Simulation summary

1. carbon (C) (R$\bar{3}$m, no. 166), two-dimensional structure, 1 layer: LAK (remark: doubtful) work function 4.21 eV [measured: C (graphene, P63/mmc): work function = 4.31 eV (monolayer, film, 300 K, scanning Kelvin probe microscopy with gold-calibrated tip)]
2. ordered W$_{0.5}$Mo$_{0.5}$(010) slab (Cmmm, no. 65), 8.9 Å film: r2SCAN+SOC work function 4.79 eV
3. SrSnP, slab cut parallel to the (001) plane, about 9 Å thick (on the ordered crystal's own axes), with Pb for the outermost Sn: WC work function 4.25 eV
4. NaYAgIn, slab cut parallel to the (110) plane, about 8 Å thick, with Zn for the outermost In: GGA-PBE work function 3.15 eV
5. tetragonal WSi2 (I4/mmm), (001) surface, 15.7 Å film: r²SCAN work function 4.59 eV [measured: WSi2 (I4/mmm): work function = 4.7 eV (300 K)]
6. NaYZnN$_{2}$(100) slab (I4mm, no. 107), 5.3 Å film: GGA-PBE work function 3.42 eV
7. ZrPtSe$_{3}$Te (Cm, no. 8), two-dimensional structure, 1 layer: PBE+D3(BJ) (remark: doubtful) work function 4.53 eV
8. NbSSe, Te substituting for Se in a sheet, 1 in 12: GGA-PBE (remark: doubtful) work function 5.58 eV
9. CoNiGeSi(010) slab (Pmn2$_{1}$, no. 31), 5.3 Å film: GGA-PBEsol work function 4.81 eV
10. WCoSi(100) slab (Pnma, no. 62), 12.0 Å film: GGA-PBEsol work function 4.90 eV
11. diplatinum silicide (Pt$_{2}$Si) (I4/mmm, no. 139), (101) facet, 6.6 Å film: rev-vdW-DF2 work function 5.27 eV [measured: Pt2Si (I4/mmm): work function = 5.6 eV]
12. LiSc$_{2}$Ga$_{2}$(100) slab (P4/mbm, no. 127), 6.9 Å film: MS2 work function 3.48 eV
13. face-centered cubic gold(311) slab, 11.1 Å film: r2SCAN+D4 work function 5.05 eV [measured: Au (Fm-3m): work function = 5.1 eV (approximate value)]
14. TaTiSi$_{2}$, slab cut parallel to the (010) plane, about 10 Å thick (on the ordered crystal's own axes), with V for the outermost Ta: GGA-PBEsol work function 4.31 eV
15. Cu, (0001) film, about 10 Å thick, with Co for the outermost Cu: DFT-LDA work function 5.47 eV
16. Au3Mg2 (P-3m1), (0001) surface, 16.8 Å film: DFT-LDA work function 3.70 eV
17. PtNiSi$_{2}$(110) slab (P4mm, no. 99), 4.6 Å film: GGA-PBE work function 4.97 eV
18. HfZrSe4 (R-3m), (11-20) surface, 4.9 Å film: GGA-PBEsol work function 4.88 eV
19. WC-type molybdenum mononitride(11$\bar{2}$0) slab (P$\bar{6}$m2, no. 187), 8.6 Å film: GGA-PBE work function 4.34 eV [measured: MoN (phase not stated): work function = 5.33 eV (capacitor top electrode material)]
20. Cr$_{2}$TiS$_{4}$(001) slab (C2/m, no. 12), 15.8 Å film: r2SCAN+rVV10 (remark: doubtful) work function 4.82 eV
21. C54 titanium disilicide(001) slab (Fddd, no. 70), 17.0 Å film: vdW-DF-cx work function 3.77 eV [measured: TiSi2 (Fddd): work function = 3.95 eV]
22. TiCo$_{3}$, slab cut parallel to the (111) plane, about 8 Å thick, with Pt for the outermost Co: GGA-PBEsol work function 5.40 eV
23. NbSe2, neutral Se vacancy in a sheet, 36-atom cell: GGA-PBEsol work function 5.39 eV
24. elemental silver (Ag), slab cut parallel to the (0001) plane, about 7 Å thick, with Co for the outermost Ag: RPBE work function 4.66 eV